Calculated properties

rhombohedral CuAlNCl (R3m) was studied in PET-OMat-S (machine-learned potential), where its volume equals 16.6 Å³ per atom.
tetragonal ordered InP0.8As0.2 (I-4) (at 4 GPa) was studied in GFN1-xTB (tight binding), where its volume equals 25.5 Å³ per atom.
hexagonal Ti3Co3Ge2Si (P-6) (-1.5% biaxial strain in the (10-10) plane) was studied in PET-OMat-S (machine-learned potential), where its volume equals 13.3 Å³ per atom.
AlBNAs (R3m) (-0.75% biaxial strain in the (0001) plane) was studied in PBE, where its volume equals 12.5 Å³ per atom.
Within PBEsol, orthorhombic Si2CGe (Pmn21) (+0.75% biaxial strain in the (001) plane) is found to have a volume of 14.9 Å³ per atom.
Within GFN1-xTB (tight binding), monoclinic ordered Ga0.75Al0.25As (Pm) (-1% biaxial strain in the (001) plane) is found to have a volume of 23.0 Å³ per atom.
WMo3S6Se2 (Pm) (+1% uniaxial strain along [010]) was studied in r²SCAN+D3(BJ), where its volume equals 18.7 Å³ per atom.
monoclinic Ba3HfTi2O9 (Cm) (-2.25% biaxial strain in the (001) plane) was studied in PBEsol, where its volume equals 12.8 Å³ per atom.
In2GeSiO7 (Cm) (+2% uniaxial strain along [010]) was studied in PBEsol, where its volume equals 12.5 Å³ per atom.
tetragonal BiCuSeO (P4/nmm) (-3% biaxial strain in the (110) plane) was studied in PBEsol, where its volume equals 16.3 Å³ per atom.
Within PBEsol, hexagonal Li2InSn (P63/mmc) (at 2 GPa) is found to have a volume of 21.6 Å³ per atom.
Within CHGNet 0.3.0 (machine-learned potential), 2H-SiC (P63mc) (at 10 GPa) is found to have a volume of 10.1 Å³ per atom. As measured, SiC (P63mc) at ambient pressure has a volume of 10.34 Å³/atom (diffraction).
Within PBEsol, tetragonal Ag3CuNi2Sn2 (P-4m2) (+1.6% biaxial strain in the (001) plane) is found to have a volume of 15.4 Å³ per atom.
InAlPAs (R3m) was studied in GFN1-xTB (tight binding), where its volume equals 23.7 Å³ per atom.
cubic ordered In0.75Ga0.25As (P-43m) was studied in PBE+D3, where its volume equals 27.4 Å³ per atom.
HfNiSi4 (R-3m) was studied in MACE-MPA-0 (machine-learned potential), where its volume equals 15.5 Å³ per atom.
monoclinic ordered MoS1.75Se0.25 (Cm) was studied in GFN1-xTB (tight binding) (remark: doubtful: it relaxed to a cell whose proportions differ from the given one's by over 8%), where its volume equals 18.2 Å³ per atom.
Within PET-MAD-S 1.6 (machine-learned potential), trigonal ordered Ge0.875Si0.125 (P3m1) (+3% biaxial strain in the (0001) plane) is found to have a volume of 23.6 Å³ per atom.
monoclinic HfTi2V3N6 (C2/m) (-2% uniaxial strain along [001]) was studied in GFN1-xTB (tight binding) (remark: doubtful: it relaxed to a cell whose proportions differ from the given one's by over 8%), where its volume equals 8.4 Å³ per atom.
Within SevenNet-0 (machine-learned potential), B20 CoSi (P213) is found to have a volume of 10.9 Å³ per atom.
trigonal GaAl5Sb6 (P3m1) was studied in SevenNet-0 (machine-learned potential), where its volume equals 30.2 Å³ per atom.
cubic Li2AuSn (F-43m) (at 3 GPa) was studied in PBEsol+D3(BJ), where its volume equals 15.3 Å³ per atom. When Li2AuSn (F-43m) at ambient pressure is measured, the volume is 16.68 Å³/atom (diffraction).
Within PET-OMat-S (machine-learned potential), monoclinic V3PtSi4 (Pm) is found to have a volume of 13.6 Å³ per atom.
Within PBEsol, RuCuAl (P3m1) (at 9 GPa) is found to have a volume of 12.6 Å³ per atom.